compound, symmetry, system, experimental value, functional, remark, result
Ge1 Na1 P1, "P63mc, hexagonal", -, -, AM05, -, heat of formation -0.27 eV atom⁻¹
Al1 In1 La1, "P63/mmc, hexagonal", -, -, DFT (PBEsol), -, Voigt–Reuss–Hill shear modulus 46.45 GPa; E_Hill 112.5 GPa; elastic stiffness c11 139.5 GPa; elastic stiffness c12 32.78 GPa; elastic stiffness c13 46.24 GPa; elastic stiffness c33 74.22 GPa
Ag2 Ca1 Se4 Sn1, "I-4, tetragonal", -, -, hybrid DFT (HSE06), -, calculated min. direct gap 1.467 eV
Cd1 Hg3 Se4, "R3m, rhombohedral", -, -, DFT (r2SCAN), -, mass density 7.278 g/cm3; mean nearest-neighbor separation 2.670 angstrom; lattice constant a 4.367 angstrom; lattice parameter c 42.70 angstrom; mean distance between the cadmium site and the 4 closest atoms 2.661 angstrom
Cu1 Ni1 Pd1 Sn1, "I-4m2, tetragonal", -, -, DFT (PBEsol), -, bulk elastic modulus 170 GPa
Ni1 P1 Ta1, "P63/mmc, hexagonal", in the HfNiP lattice, -, SCAN, -, magnetic moment 0.00 μB/atom
Mo1 Si2 W1, "Imm2, orthorhombic", -, -, DFT (r2SCAN), -, electronic density of states near the Fermi level (within about 0.2 eV) 0.344 states/eV per atom; mean Fermi speed 4.687 10⁵ m/s; ħω_p (directional average) 3.842 eV; ρ_0λ averaged over transport directions 17.05 10⁻¹⁶ Ω m²
SnPt2S2Te3Se, Cm, -, -, rMS-RPBEl, doubtful: it includes the strain energy of another functional's geometry, heat of formation -0.31 eV atom⁻¹
Ti2NiAu, P4mm, -, -, r2SCAN-L, -, calculated E_g 0.00 eV
Hg1 Li2 Te2, "I4/mmm, tetragonal", -, -, rMGGAC, -, hole effective mass (harmonic mean over directions) 0.526 m₀; median optical transition energy 5.148 eV
Ba1 Ga1 Mg1, "P4/nmm, tetragonal", in the BaMgSi lattice, -, DFT (r2SCAN), -, "300 K lattice-scattering resistivity in the basal plane 42.63 μΩ·cm; ρ_c (phonon-limited, 300 K) 627.2 μΩ·cm; dimensionless electron–phonon coupling λ_el-ph 0.599; electron mean free path (EMFP) at room temperature 3.492 nm"
α-NSe, -, under 2 GPa pressure, -, HSE06+D3(BJ), -, calculated E_g 2.73 eV
Be1 Se5 Zn4, "I-4m2, tetragonal", -, -, PET-MAD-S 1.6 (machine-learned potential), -, lowest zone-centre optic mode frequency (negative when imaginary) 57.48 cm⁻¹; mean phonon thermal conductivity κ_ph at a temperature of 300 K 15.10 W/(m K); phonon thermal conductivity perpendicular to the c-axis at room temperature 17.14 W/(m K); average lattice thermal conductivity of the isotopically pure crystal at room temperature 15.93 W/(m K)
PbSn, R-3m, -, -, TPSS, -, cell volume per atom 39.6 A^3/atom
Bi2 S2 Se1, "Immm, orthorhombic", -, -, DFT (PBEsol), doubtful, electron effective mass 0.16 m₀
Ir1 La1 P1, "P63/mmc, hexagonal", -, -, hybrid DFT (HSE06), "doubtful: the average over energy may be far from the value at the Fermi level itself, and can even change the other way", electronic density of states near the Fermi level (within about 0.2 eV) 0.696 states/eV per atom
As1 P2 Sb1 Si2 Zn2, "C2, monoclinic", -, -, DFT (r2SCAN), -, "hole effective mass (harmonic mean over directions) 0.217 m₀; highest Γ-point phonon frequency of the simulation cell 441.7 cm⁻¹; energy of mixing ΔE_mix (reference states: ZnSiPAs and ZnSiPSb, both in space group I212121) 5.186 meV/atom"
Ag1 In5, "P4/mmm, tetragonal", -, -, PET-OMAD-S (machine-learned potential), -, elastic stiffness c44 5.30 GPa; ν_H 0.435; longitudinal sound speed in the polycrystalline material 2.604 km s⁻¹; aggregate shear-wave velocity V_S 0.882 km s⁻¹; elastic-constant Debye temperature T_D 104.1 K
Hf2TiRh9, P-3m1, -, -, hybrid DFT (HSE06), without LO-TO splitting, highest phonon wavenumber at q = 0 (without LO–TO splitting) 252 cm⁻¹
Mg1 Pd5, "Cmmm, orthorhombic", under 4.5 GPa pressure, -, HISS, -, calculated E_g 0.00 eV
europium oxide chloride, "R-3m, rhombohedral", -, -, DFT (r2SCAN), -, largest single-site spin moment (m_max) 6.047 Bohr magnetons
Ca2Pb3O8, C2/m, -, -, hybrid DFT (HSE06), -, calculated min. direct gap 2.646 eV
CaC2-III, C2/m, -, CaC2 (P-1): volume 16.32 Å³/atom (diffraction), DFT-LDA, -, cell volume per atom 15.0 A^3/atom
CsNa2LaI6, R3, -, -, hybrid DFT (HSE06), -, calculated E_g 4.46 eV